Computed values

MgTiF6 (Fm-3m) was studied in PET-MAD-S 1.6+D3(BJ) (machine-learned potential), where its bulk modulus K equals 83 GPa.
orthorhombic BaRhSiGe₂ (Fmm2, #42) was studied in LAK, where its electronic density of states near the Fermi level (within about 0.4 eV) equals 0.413 states/eV per atom.
Within PBEsol+DMFT, orthorhombic TiNbPtAl₃ (Amm2, #38) is found to have a largest local d moment surviving at long times in the paramagnet of 0.195 Bohr magnetons, a largest equal-time local magnetic moment of any d shell of 1.726 Bohr magnetons and a quasiparticle mass renormalisation of 1.147.
Within DFT (PBEsol), K3TaS2Se2 (Fmm2) is found to have a hole effective mass (harmonic mean over directions) of 1.041 mₑ, a Hill-averaged shear modulus G_H of 6.79 GPa, a Hill-averaged Young's modulus of 18.03 GPa, an isotropic Poisson ratio (VRH) of 0.327 and a longitudinal sound velocity v_l (polycrystalline) of 2.715 km s⁻¹.
Within DFT (PBEsol), orthorhombic MoV₅ (Cmmm, #65) is found to have a density of 7.288 g/cc, a mean NN distance of 2.547 angstrom, a cell length a of 4.216 angstrom, a b of 12.67 angstrom, a unit-cell parameter c of 2.991 angstrom and a ⟨d⟩ from the Mo site to its 14 NNs of 2.773 angstrom.
monoclinic Ti₂HgI₂Br₂ (C2/m, #12) was studied in HSE06 hybrid DFT (remark: doubtful: it relaxed to a cell whose proportions differ from the given one's by over 8%), where its formation enthalpy equals -0.93 eV atom⁻¹.
NaCd2AlS4 (I-42m) was studied in DFT (PBEsol), where its elastic constant C13 equals 45.65 GPa, its elastic constant C33 equals 49.00 GPa, its elastic constant C44 equals 24.53 GPa, its isotropic Poisson ratio (VRH) equals 0.362, its longitudinal sound velocity v_l (polycrystalline) equals 4.477 km s⁻¹ and its S-wave velocity of the polycrystalline material equals 2.082 km s⁻¹.
Cd3Hg2ZnS6 (P3m1) was studied in HSE06 hybrid DFT, where its calculated E_g (direct) equals 1.280 eV.
tetragonal Mn₂CoAl₃ (P4/mmm, #123) was studied in MACE-MPA-0 (machine-learned potential), where its formation enthalpy equals -0.41 eV atom⁻¹.
Within DFT (PBEsol), monoclinic La₂YFe₃Si₆ (C2/m, #12) (+3.38% [100]/[010] shear strain) is found to have a lowest optical phonon frequency at Γ (imaginary shown as negative) of 104.3 1/cm.
Within SevenNet-0 (machine-learned potential), Cu2ZnIn2Se5 (Cm) is found to have a bulk modulus K of 50 GPa.
rhombohedral Pb₂Zn₃S₃Se₂ (R3m, #160) was studied in r2SCAN meta-GGA, where its hole effective mass (harmonic mean over directions) equals 0.561 mₑ.
orthorhombic SrCu₃O₄ (Cmmm, #65) (ε_[010] = -1%, uniaxial) was studied in DFT (PBEsol) (remark: doubtful), where its lowest optical phonon frequency at Γ (imaginary shown as negative) equals 123.7 1/cm.
o-hafnium oxide (Pca2₁, #29) (+2.4% [100]/[010] shear strain) was studied in BEEF-vdW, where its E_strain equals 2.471 meV per atom and its tangential stress equals 2.909 GPa.
Ge2STe (Cm) was studied in TASK, where its calculated E_g (direct) equals 0.836 eV.
rhombohedral TaNbCo₃Cu (R3m, #160) ((0001) plane strained biaxially by +1.5%) was studied in PET-OMat-S (machine-learned potential), where its E_strain equals 6.428 meV per atom and its ⟨σ_∥⟩ (tension positive) equals 5.151 GPa.
Within mBEEF, TiSi3C4 (Amm2) (+2% biaxial strain in the (001) plane, other dimensions held) is found to have an E_strain of 12.24 meV per atom and a ⟨σ_∥⟩ (tension positive) of 8.947 GPa.
tetragonal GaAlN₂ (P-4m2, #115) ((001) plane strained biaxially by +1.6%) was studied in r2SCANh, where its calculated electronic band gap equals 3.86 eV.
trigonal silver dicyanamide (ε_[1-100] = +3%, uniaxial) was studied in HSE06 hybrid DFT, where its calculated E_g (direct) equals 4.705 eV.
Within r2SCAN+rVV10, delafossite PdCoO₂ is found to have a volume per atom of 10.1 Å^3/atom.
rhombohedral Be₂CdZn₂S₅ (R3m, #160) ((11-20) in-plane biaxial strain of +3%, no out-of-plane cell relaxation) was studied in MACE-MPA-0 (machine-learned potential) (remark: without LO-TO splitting), where its highest optical phonon frequency at Γ equals 540 1/cm.
RhNi2Mg3 (P4/mmm) was studied in r2SCAN meta-GGA, where its electronic density of states near the Fermi level (within about 0.2 eV) equals 0.373 states/eV per atom.
Within rev-vdW-DF2, 2H-molybdenum ditelluride (ε_[11-20] = -1%, uniaxial) is found to have a calculated electronic band gap of 0.66 eV. In experiments on unstrained MoTe2 (P63/mmc), the band gap is 1.0 eV (indirect, bulk).
Within r2SCAN+SOC, tetragonal TiIr₂Al (I4/mmm, #139) is found to have an electronic density of states near the Fermi level (within about 0.2 eV) of 0.236 states/eV per atom and an average Fermi velocity of 7.123 10⁵ m/s.
tetragonal Fe₃SnAl₂ (P4/mmm, #123) was studied in DFT (PBEsol), where its lowest optical phonon frequency at Γ (imaginary shown as negative) equals 136.9 1/cm.
Within GW (G₀W₀@r2SCAN), cubic Hf3N4 (I-43d) (+1.5% uniaxial strain along [110]) is found to have a calculated E_g (direct) of 1.592 eV. In the lab, unstrained Hf3N4 (I-43d) shows a band gap of 2.05 eV (soft X-ray absorption and emission spectroscopy).
Within r2SCAN meta-GGA, B2 MnPd (Pm-3m) (-2.4% biaxial strain in the (001) plane) (remark: not the ground state) is found to have a magnetic moment of 2.31 μB per atom.
Within HSEsol, orthorhombic TiTa₃Si₂ (Fmm2, #42) ((001) plane strained biaxially by +0.5%) is found to have a calculated electronic band gap of 0.00 eV.
HfZr3O8 (C222) was studied in DFT (PBEsol), where its m_e* equals 0.62 mₑ.
Within TM, trigonal In₃NAsSb (P3m1, #156) (ε_[1-100] = +0.5%, uniaxial) is found to have a calculated electronic band gap of 0.00 eV.
rhombohedral Mg₂Hg₂ZnTe₅ (R3m, #160) was studied in PET-OMat-S (machine-learned potential) (remark: without LO-TO splitting), where its highest optical phonon frequency at Γ equals 258 1/cm.
Within DFT (PBEsol), KNaAu2Te2 (Amm2) (remark: doubtful: it relaxed to a cell whose proportions differ from the given one's by over 8%) is found to have a calculated E_g (direct) of 1.673 eV.